Within rev-vdW-DF2, a sheet of MoTe2 (two layers, parallel, Te over Te) is found to have an ionization potential of 5.08 eV.

Within DFT-PBEsol, trigonal ZrWN₂ (space group P3̄m1, no. 164) ((3,3) superlattice) is found to have a D_calc of 11.47 g/cm^3, a mean nearest-neighbour distance of 2.216 Å, an a-axis length of 2.959 Å, a unit-cell parameter c of 17.37 Å, an average distance d_avg from W to the 6 nearest atoms of 2.199 Å and an average distance d_avg from Zr to the 6 nearest atoms of 2.281 Å.

Within SCAN, FeNiB2 (space group Pmc21) is found to have a DOS within ~0.4 eV of E_F of 0.334 states/eV per atom.

A 2D sheet of SnSSe was studied in PBEsol+D3(BJ)+SOC (remark: doubtful), where its electron affinity χ equals 5.42 eV.

Within rev-vdW-DF2, a 2D sheet of Ge₂SbBiSe₅ is found to have an a-axis length of 4.044 Å, a mean nearest-neighbour distance of 2.822 Å and a thickness t measured between outermost atomic centres of 13.53 Å.

Within PET-OMat-S (machine-learned potential), Ta3Nb3Sb2 (space group R-3) (2 + 2 superlattice) is found to have a mean atomic volume of 18.8 Å^3/atom.

A 2D sheet of GeSe was studied in HSE06@PBE, where its calculated band-gap energy equals 2.99 eV.

Within DFT-r2SCAN, orthorhombic ordered Si₀.₅Ge₀.₅ (space group Pmma, no. 51) ((4,4) superlattice) is found to have a mean atomic volume of 21.4 Å^3/atom.

Experiment gives W0.5Mo0.5SeS (alloy, P63/mmc) an optical gap of 1.74 eV (nanostructure, UV-Vis absorbance). trigonal ordered W₀.₅Mo₀.₅SeS (space group P3m1, no. 156) ((4,4) superlattice) was studied in SCAN, where its calculated band-gap energy equals 0.63 eV.

orthorhombic AlInGaP₂As (space group Pmm2, no. 25) ((1,1) superlattice) was studied in MS2 (remark: doubtful), where its conduction-band effective mass equals 0.36 m_e.

Within PET-OMAD-S (machine-learned potential), orthorhombic ordered WHf₀.₅Ti₀.₅O₄ (space group Pmma, no. 51) ((2,2) superlattice) is found to have a bulk elastic modulus of 233 GPa.

hexagonal ordered Mo₀.₅W₀.₅SeTe (space group P6̄m2, no. 187) ((1,1) superlattice) was studied in PBE+D3(BJ), where its D_calc equals 8.766 g/cm^3, its mean nearest-neighbour distance equals 2.630 Å, its a-axis length equals 3.388 Å, its unit-cell parameter c equals 13.21 Å, its average distance d_avg from W to the 6 nearest atoms equals 2.709 Å and its average distance d_avg from Mo to the 6 nearest atoms equals 2.552 Å.

Within vdW-DF-cx, a 2D sheet of MoS₂ (two monolayers stacked with a 180° twist, sulfur above sulfur) is found to have a bilayer E_bind per unit area of 0.311 J/m^2.

rhombohedral HfSn₃S₈ (space group R3̄m, no. 166) was studied in DFT-r2SCAN, where its mean atomic volume equals 23.6 Å^3/atom.

Within DFT-PBE, trigonal Ta₂TiWC₂N₂ (space group P3m1, no. 156) ((1,1) superlattice) is found to have a DOS within ~0.4 eV of E_F of 0.401 states/eV per atom.

trigonal CoZnOSe (space group P3m1, no. 156) was studied in LDA+U, where its spin polarisation in the vicinity of the Fermi level equals -53.51 % and its maximum spin magnetic moment on a single atom equals 2.513 μ_B.

Within DFT (LDA), a 2D sheet of Bi₂Te₃ (two stacked monolayers, same orientation, tellurium above deeper-lying tellurium) is found to have a bilayer E_bind per unit area of 0.308 J/m^2.

Within DFT-PBE, H2CaCdO2Cl2 (space group P3m1) (1 + 1 superlattice) is found to have a bulk elastic modulus of 31 GPa.

Within revPBE, orthorhombic ordered PdGe₀.₅Si₀.₅ (space group Pmn2₁, no. 31) is found to have a DOS within ~0.4 eV of E_F of 0.299 states/eV per atom.

A 2D sheet of VAsBr (2L, parallel, top-layer As over bottom-layer Br) was studied in DFT (LDA), where its calculated band-gap energy equals 0.00 eV.

hexagonal ordered HfMo₀.₅W₀.₅N₂ (space group P6̄m2, no. 187) ((2,2) superlattice) was studied in DFT-PBE, where its D_calc equals 13.19 g/cm^3, its mean nearest-neighbour distance equals 2.194 Å, its a-axis length equals 2.985 Å, its unit-cell parameter c equals 22.61 Å, its average distance d_avg from Mo to the 6 nearest atoms equals 2.173 Å and its average distance d_avg from W to the 6 nearest atoms equals 2.159 Å.

Within PBE+D3(BJ), TiSnS2Te2 (space group P3m1) is found to have a mean atomic volume of 24.2 Å^3/atom.

hexagonal TiSiC₂ (space group P6₃mc, no. 186) was studied in DFT-PBEsol (remark: doubtful), where its directional harmonic mean hole mass ⟨1/m_h*⟩⁻¹ equals 1.562 m_e.

monoclinic Cu₄O₂SeS (space group P2, no. 3) ((1,1) superlattice) was studied in MS2, where its DOS within ~0.4 eV of E_F equals 0.411 states/eV per atom.